Calculated properties

| formula | space group | case | functional | remark | result | experiment |
|---|---|---|---|---|---|---|
| NbNi2Al | P4/mmm | - | PBEsol | - | C33 271.6 GPa; C44 133.2 GPa; Hill-averaged Poisson ratio 0.305; polycrystalline longitudinal sound velocity 6.327 km/s; shear sound speed (polycrystalline) 3.350 km/s; Debye temperature from elastic constants 477.3 K | NbNi2Al (Heusler, Fm-3m): Debye temperature = 280 K |
| CsRbF4 | P4/mmm | - | PET-MAD-S 1.6 (machine-learned potential) | - | energy relative to the ordered Cmmm structure 1.200 meV atom⁻¹ | - |
| alpha-USi2 | - | - | LAK | doubtful: it includes the strain energy of another functional's geometry | ΔH_f -0.3 eV/atom | formation enthalpy = -131 kJ/mol (direct-reaction calorimetry) |
| Sc6PAs5 | C2/m | - | r2SCAN | - | average volume per atom 20 Å3/atom | - |
| CS2 | P42/mnm | under biaxial strain of +0.75% in the (001) plane | mBEEF | - | average electron effective mass 1.77 m_e | - |
| NaSnPO5 | C2/c | - | HSE06 | - | average of the 6 shortest interatomic distances from the Sn site 2.058 Å | - |
| CoB | Pnma | - | TPSS | - | R at 589 nm 61.35 %; n(589 nm) 2.975; optical extinction coefficient at a wavelength of 589 nm 3.871; n(193 nm) 2.120; optical extinction coefficient at a wavelength of 193 nm 1.982 | - |
| C6H11NO5 | P1 | +1.5% uniaxial strain along [010], other dimensions held | rVV10 | - | computed lowest direct bandgap 4.799 eV | - |
| Ta5Pt | C2/m | - | EAM (force field) | without LO-TO splitting | ω_max(Γ) 163 cm-1 | - |
| beta-KrF2 | P42/mnm | external pressure of 3 GPa | GLLB-SC | doubtful | average electron effective mass 1.30 m_e | - |
| La3NbO7 | Cmcm | - | r2SCAN | doubtful | average electron effective mass 1.52 m_e | - |
| Ir3Pt2Al5 | P4/mmm | under biaxial strain of +2% in the (001) plane | SCAN | - | mean density of states in a window of roughly ±0.2 eV centred on E_F 0.251 states/eV per atom | - |
| Ni3Cu2Zn3 | Immm | under biaxial strain of -3% in the (001) plane | PBEsol | - | average volume per atom 11 Å3/atom | - |
| SrMnIrAs2 | F222 | - | MACE-MPA-0 (machine-learned potential) | - | ΔH_f -0.6 eV/atom | - |
| Ti3WCu3 | R3m | - | r2SCAN | - | average volume per atom 15 Å3/atom | - |
| Y6AsBi3Sb2 | C2 | +3% uniaxial strain along [100] | r2SCAN | - | average volume per atom 30 Å3/atom | - |
| RuGa2 | Fddd | +1% biaxial strain in the (001) plane | HSE06 | - | computed bandgap energy 0.7 eV | unstrained RuGa2 (Fddd): band gap = 0.42 eV (thermal gap) |
| BeZn3TeS3 | Imm2 | Cm-ordered, unlike-pair fraction 42% | r2SCAN0 | - | computed bandgap energy 3.2 eV | - |
| Ti3Se4 | C2/m | external pressure of 6 GPa | TM | - | mean density of states in a window of roughly ±0.2 eV centred on E_F 0.668 states/eV per atom; spin polarisation near the Fermi level 2.94 %; largest local spin magnetic moment μ_spin 0.113 μB | - |
| W3Au | Pm-3n | -1.6% [111] uniaxial strain | PBEsol | - | uniaxial tensile stress (negative in compression) -1.781 GPa | - |
| ScTa3 | Fm-3m | - | SevenNet-l3i5 (machine-learned potential) | - | polycrystalline longitudinal sound velocity 3.496 km/s; shear sound speed (polycrystalline) 0.960 km/s; Debye temperature from elastic constants 122.1 K | - |
| AuSi4P2 | C2/m | - | SevenNet-0 (machine-learned potential) | - | lowest Γ-point phonon frequency excluding acoustic modes (imaginary reported as negative) 86.45 cm-1 | - |
| Mn8Sn | I4/mmm | - | r2SCAN | - | average volume per atom 12 Å3/atom | - |
| Co4Ag3 | R-3m | using the Co4Cu3 cell parameters | PBEsol | - | mean density of states in a window of roughly ±0.2 eV centred on E_F 0.672 states/eV per atom; spin polarisation near the Fermi level -56.36 %; largest local spin magnetic moment μ_spin 1.529 μB | - |